First-principles data

[SG4] tetragonal Ti4NiZn (P4/mmm): density of states within about 0.2 eV of the Fermi level = 0.816 states/eV per atom
[HSE06 hybrid DFT] orthorhombic cesium copper tribromide (CsCuBr3) (C222_1), neutral V_{Cu}, 40-atom cell: theoretical widest gap near the Fermi level = 0.471 eV, largest spin moment on one atom = 0.587 μB [measured: undoped CsCuBr3 (orthorhombic, face-sharing octahedral dimers, C2221): band gap 1.8 eV (powder, 300 K, diffuse reflectance UV-Vis)]
[PBEsol+U] ferroelectric lithium niobate (R3c), Zn_{Nb}, 1 in 8: net spin moment of the cell = 3 μB, largest spin moment on one atom = 0.638 μB
[r2SCAN meta-GGA] Sc2Ge2Te5 (Cm), (010) surface, 5.8 Å film: electron affinity = 3.64 eV
[DFT (PBEsol)] orthorhombic Mg2Sc4SnSi3 (Amm2): density of states within about 0.4 eV of the Fermi level = 0.421 states/eV per atom, energy of mixing from MgSc2Sn2 and MgSc2Si2 in the P4/mbm structure = 21.19 meV/atom
[r2SCAN+SOC] tetragonal Ti2NbIn (110) (P4/mmm), 7.1 Å film: surface energy = 1.84 J/m²
[PET-OMAD-S (machine-learned potential)] 1T-niobium disulfide, Au_{Nb}, 1 in 9 (remark: doubtful: it includes the strain energy of another functional's geometry): substitution energy = 4.43 eV
[AM05] orthorhombic Ba4SeTe3 (Cmmm): hole mass (harmonic mean over directions) = 0.385 m_e, shear modulus (Hill average) = 19.55 GPa, Young's modulus (Hill average) = 49.03 GPa, Poisson's ratio (Hill average) = 0.254, longitudinal speed of sound in a polycrystal = 3.400 km/s, transverse speed of sound in a polycrystal = 1.952 km/s
[r2SCAN meta-GGA] Al2In4N4SbP (Cm): transverse speed of sound in a polycrystal = 2.949 km/s, elastic Debye temperature = 376.8 K
[HSE06+D3(BJ)] monoclinic ScHfTe4 (P2/m), freestanding sheet, 1 layer (remark: doubtful: it includes the strain energy of another functional's geometry): formation energy = -0.84 eV per atom
[DFT (PBEsol)] monoclinic Cu6Zn5Ge (P2/m): elastic Debye temperature = 334.6 K
[BLYP] PbCO2Cl (C2/m), (110) surface, 4.1 Å film (remark: doubtful: it includes the strain energy of another functional's geometry): surface energy = 0.02 J/m²
[r2SCAN meta-GGA] SrMgGe3 (Cmcm): density of states within about 0.2 eV of the Fermi level = 0.290 states/eV per atom
[r2SCAN meta-GGA] monoclinic Ga3AlP2As2 (Pm), C_{P} (next to 4 Ga), 1 in 8: lattice constant a = 5.501 Å, lattice constant b = 3.886 Å, lattice constant c = 7.804 Å, mean distance from the doped site to its 4 nearest neighbours = 2.025 Å, change in volume per atom = -3.038 %
[DFT (PBEsol)] rhombohedral Au3Sb2 (R-3m), Ga_{Sb}, 1 in 14: substitution energy = -0.10 eV
[HSE06 hybrid DFT] Ba3ZnN2O (P4/mmm), (110) surface, 5.7 Å film: ionization potential = 2.56 eV